Calculations on half-Heusler TiNiSn (F-43m) with LAK yield a longitudinal acoustic velocity (v$_{L}$) of 5.75 km s⁻¹, a transverse sound velocity of 3.33 km s⁻¹ and a θ$_{D}$ of 420 K. Experimentally, it has a Debye temperature of 417 K (calorimetric, low-temperature specific heat). With r2SCAN+D4, we obtain for Cs$_{2}$Hg$_{3}$S$_{4}$ (Ibam) a unit-cell parameter a of 6.294 angstrom, a lattice constant b of 11.697 angstrom and a lattice constant c of 14.459 angstrom. When Cs2Hg3S4 (Ibam) is measured, a = 6.278, b = 11.601, c = 14.431 Å (293 K, diffraction, on the paper's own axes).